Computed values

Calculations on monoclinic cesium chromium oxide Cs6Cr2O7 (P21/c, #14) with PBE+U yield an E_form of -1.88 eV per atom.

With LAK, we obtain for tetragonal Zr2GeSiS2 (P-4m2, #115) (+0.8% biaxial strain in the (001) plane) a strain energy per atom of 1.765 meV atom⁻¹ and a mean in-plane stress σ∥ (positive = tensile) of 2.039 GPa.

With WC, we obtain for Fe3NiB2 (Cmcm) (+2% biaxial strain in the (001) plane) a density of electronic states g(E) within roughly 0.4 eV on either side of the Fermi level of 0.780 states/eV per atom, a near-EF spin polarization of -13.96 % and a largest atomic spin magnetic moment of 2.091 μB.

With PBE+D3(BJ), we obtain for hexagonal tungsten molybdenum rhenium sulfide W2MoReS8 (P-6m2, #187) (-1% biaxial strain in the (0001) plane) a lattice parameter a of 3.117 Å, a cell length c of 24.20 Å, a crystallographic density Dx of 7.389 g cm⁻³, a mean nearest-neighbour (NN) spacing of 2.399 Å, a shortest S–neighbor distance in the first coordination shell of 2.393 Å and a longest S–neighbour distance in the first coordination sphere of 2.402 Å.

Calculations on trigonal PdPtAsI (P3m1, #156) with GGA-PBE yield a density of electronic states g(E) within roughly 0.2 eV on either side of the Fermi level of 0.634 states/eV per atom and a mean Fermi speed of 3.421 10⁵ m/s.

Calculations on monoclinic lead hafnium titanium oxide Pb3HfTi2O9 (Cm, #8) with LAK (remark: doubtful: it includes the strain energy of another functional's geometry) yield an E_form of -2.72 eV per atom.

With EAM (force field), we obtain for orthorhombic intermetallic FeCoPtNi (Pmmm, #47) (-0.75% uniaxial strain along [010]) a strain energy per atom of 0.122 meV atom⁻¹ and an axial stress under uniaxial loading (tensile positive) of -0.450 GPa.

With GGA-PBEsol, we obtain for monoclinic ordered Hg0.375Zn0.625O (Pm, #6) (remark: doubtful: it includes the strain energy of another functional's geometry) an E_form of -0.98 eV per atom.

Calculations on hexagonal V4BAsP (P-62m, #189) with GGA-PBE yield a lattice parameter a of 9.792 Å and a cell length c of 3.221 Å.

With GGA-PBEsol, we obtain for orthorhombic intermetallic Ca2AgGa (Amm2, #38) a crystallographic density Dx of 4.160 g cm⁻³, a mean nearest-neighbour (NN) spacing of 2.899 Å, a lattice parameter a of 4.523 Å, a cell length b of 4.087 Å, a cell length c of 11.13 Å and an average nearest-neighbor distance at the 9-coordinate Ga site of 3.056 Å.

Calculations on cubic rubidium potassium calcium fluoride RbKCa2F6 (Fm-3m, #225) with GGA-PBE yield a CBM effective mass of 0.54 m_e.

With GGA-PBE, we obtain for L12 Fe3Pt (Pm-3m) (-1% biaxial strain in the (001) plane) a mean atomic volume of 13.0 Å^3/atom. As measured, unstrained Fe3Pt (Pm-3m) has a volume of 12.97 Å³/atom (diffraction).

With PBEsol+SOC, we obtain for delta′-niobium(III) nitride (+1% biaxial strain in the (0001) plane) a density of electronic states g(E) within roughly 0.2 eV on either side of the Fermi level of 0.221 states/eV per atom and a mean Fermi speed of 4.507 10⁵ m/s.

With GGA-PBEsol, we obtain for hexagonal intermetallic PdPt2 (P63/mmc, #194) a density of electronic states g(E) within roughly 0.2 eV on either side of the Fermi level of 1.781 states/eV per atom.

With PET-MAD-S 1.6+D3(BJ) (machine-learned potential), we obtain for a two-dimensional (2D) nanosheet of GeAsSe a lowest zone-center optical phonon frequency (negative if imaginary) of 35.28 cm⁻¹.

With HSE06@PBE, we obtain for trigonal ordered Mg0.5Zn0.5O (P3m1, #156) (+3% biaxial strain in the (0001) plane) a computed Eg^dir of 3.543 eV. Experiment gives Mg0.5Zn0.5O (alloy, P63mc) a band gap of 4.5 eV (film).

Calculations on cubic In2O (diindium monoxide) (Pn-3m, #224) with RPBE+D3 yield a mean atomic volume of 22.9 Å^3/atom.

With vdW-DF-cx, we obtain for trigonal ZnSiN2 (zinc silicon nitride) (P3m1, #156) (+1.5% biaxial strain in the (0001) plane, other dimensions held) a lowest zone-center optical phonon frequency (negative if imaginary) of 161.9 cm⁻¹.

With rVV10, we obtain for WCr3O12 (Pm) (+3% biaxial strain in the (001) plane) a computed band-gap energy of 1.10 eV.

With bond-order (force field), we obtain for cadmoselite (cadmium(II) selenide) (+1.6% biaxial strain in the (0001) plane) (remark: without LO-TO splitting) a highest optical phonon frequency at Γ of 223 cm⁻¹.

Calculations on cubic AgCaLaTeO6 (F-43m, #216) with GGA-PBE yield an E_form of -1.66 eV per atom.

Calculations on orthorhombic osmium iron boride OsFe3B8 (Amm2, #38) with SevenNet-l3i5 (machine-learned potential) (remark: without LO-TO splitting) yield a highest optical phonon frequency at Γ of 825 cm⁻¹.

With r²SCAN, we obtain for WMoN2 (P-3m1) a density of electronic states g(E) within roughly 0.2 eV on either side of the Fermi level of 0.435 states/eV per atom and a mean Fermi speed of 7.474 10⁵ m/s.

With r²SCAN+rVV10, we obtain for hexagonal lead zinc telluride PbZnTe2 (P63mc, #186) a CBM effective mass of 0.23 m_e.

Calculations on open-framework Si (Si24) (Cmcm) (at 8 GPa) with GW (G0W0 from PBE) yield a computed Eg^dir of 0.942 eV. In the lab, Si (Cmcm) at ambient pressure shows a smallest direct gap of 1.51 eV (single crystal, optical absorption).

Calculations on In2ScAlN4 (R3m) (+1% biaxial strain in the (0001) plane) with GGA-PBEsol yield a lattice parameter a of 3.195 Å, a cell length c of 30.78 Å, a crystallographic density Dx of 6.548 g cm⁻³, a mean nearest-neighbour (NN) spacing of 2.222 Å, a shortest Al–neighbor distance in the first coordination shell of 2.139 Å and a longest Al–neighbour distance in the first coordination sphere of 2.161 Å.

With SCAN, we obtain for epsilon-tantalum(III) nitride (P-62m, #189) a mean atomic volume of 11.3 Å^3/atom. As measured, it has a volume of 11.34 Å³/atom (diffraction).

Calculations on monoclinic PbGe3Se4 (Cm, #8) with GGA-PBEsol yield a crystallographic density Dx of 6.481 g cm⁻³, a mean nearest-neighbour (NN) spacing of 2.693 Å, a lattice parameter a of 11.52 Å, a cell length b of 8.071 Å, a cell length c of 4.083 Å and a lattice angle β of the conventional cell of 91.13 deg.

With GGA-PBEsol, we obtain for orthorhombic copper aluminum germanide Cu6AlGe (Pmm2, #25) (+1% biaxial strain in the (100) plane) a lattice parameter a of 4.132 Å, a cell length b of 5.222 Å, a cell length c of 4.536 Å, a crystallographic density Dx of 8.159 g cm⁻³, a mean nearest-neighbour (NN) spacing of 2.552 Å and a shortest Cu–neighbor distance in the first coordination shell of 2.546 Å.

Calculations on monoclinic ordered Sc0.75Al0.25N (C2/m, #12) with GGA-PBEsol yield a shortest Sc–neighbor distance in the first coordination shell of 2.186 Å and a longest Sc–neighbour distance in the first coordination sphere of 2.243 Å.

Calculations on tetragonal lithium carbide LiC (I41/acd, #142) with DFT-LDA yield a computed Eg^dir of 3.422 eV.

Calculations on trigonal TaV5CN5 (P3m1, #156) with PET-OMAD-S (machine-learned potential) yield a mean atomic volume of 8.9 Å^3/atom.